Computed values

When FrTl(SO4)2 (R-3) is calculated with r²SCAN, the electron effective mass in the ab plane is 1.5 m0 and the effective electron mass in the c direction is 2.5 m0.

When K4Er3TmTe8 (R-3m) is calculated with r²SCAN+rVV10 shifted to the HSE06 gap (remark: 4f levels left out), the calculated optical absorption onset relative to Eg is 1.03 eV, the direct absorption onset at α = 10 μm⁻¹ is 3.02 eV, the direct optical absorption coefficient α at λ = 589 nm is 0.00 per μm and the maximum theoretical PV efficiency for a 0.5-micrometer-thick absorber (direct absorption only) is 3.1 %.

When CaCuGa (Imm2) is calculated with r²SCAN, the real relative permittivity (n² − k²) at 633 nm is -6.4 and the imaginary permittivity ε″ at 633 nm is 18.

When Ca4Ag2Au (R-3m) is calculated with r²SCAN, the V/N is 28 Å³/atom.

When La4Pd12As (Im-3m) is calculated with r²SCAN, the avg. Bader vol. (La) is 19.2 Å³, the avg. Bader vol. (Pd) is 18.8 Å³ and the avg. Bader vol. (As) is 17.1 Å³.

When ScTiB4 (P6/mmm) is calculated with r²SCAN, the formation energy from the elements is -1.0 eV/atom.

When Cu3V2F12·12H2O (P-1) is calculated with HSE06, the calculated Eg (direct) is 2.96 eV.

When KNaSi2O5 (P21/c) is calculated with r²SCAN, the V/N is 14 Å³/atom. In the lab, it shows a volume of 14.52 Å³/atom (diffraction).

We ran r²SCAN on Sc2Ni4Zn5 (Fmmm) and found that its electric field gradient Vzz at Sc is 6.74 ×10²¹ V/m², its asymmetry parameter of the electric field gradient at Sc is 0.09, its magnitude of CQ(Sc) is 35.9 MHz, its highest NQR transition frequency for Sc is 7.68 MHz, its electric field gradient Vzz at Ni is 2.34 ×10²¹ V/m² and its asymmetry parameter of the electric field gradient at Ni is 0.10.

We ran r²SCAN on RbNb3O6(TeO3)2 (Pbcm) and found that its average partial charge on rubidium by Bader partitioning is 0.89 e, its average partial charge on niobium by Bader partitioning is 2.89 e, its average partial charge on tellurium by Bader partitioning is 2.43 e and its average partial charge on oxygen by Bader partitioning is -1.20 e.

When La2Fe5Si4 (Fmmm) is calculated with r²SCAN, the electron occupation of the 3p subshell per silicon atom is 3.1 and the EF-referenced center of mass of the occupied Si 3p partial DOS is -3.31 eV.

We ran r²SCAN+rVV10 on C16H18O2 (P21/c) and found that its formation energy from the elements is -0.1 eV/atom.

We ran r²SCAN on CaCuCmO3Cl (P4/nmm) and found that its CBM effective mass is 1.10 m0.

When Cu2Au6Ge (C2/m) is calculated with r²SCAN, the avg. Bader vol. (Cu) is 11.6 Å³, the avg. Bader vol. (Au) is 18.1 Å³ and the avg. Bader vol. (Ge) is 14.4 Å³.

When CsCeSnSe4 (P21/m) is calculated with r²SCAN+rVV10, the electron occupation of the 5p subshell per cesium atom is 6.0, the Cs 5p-band center vs. VBM (occupied states) is -8.75 eV, the electron occupation of the 5d subshell per cerium atom is 1.7, the electron occupation of the 4f subshell per cerium atom is 1.2, the Ce 4f-band center vs. VBM (occupied states) is -0.21 eV and the electron occupation of the 5s subshell per tin atom is 1.2.

When iron cobaltite (Imma) is calculated with r²SCAN+U, the electron DOS effective mass is 4.3 m0, the Nc at 300 K is 2.3e+20 per cm³, the energy separation to the next conduction band of the same spin is 0.00 eV, the energy separation to the opposite-spin conduction band minimum is 0.01 eV, the hole effective mass is 1.8 m0 and the valence-band density-of-states effective mass is 1.4 m0.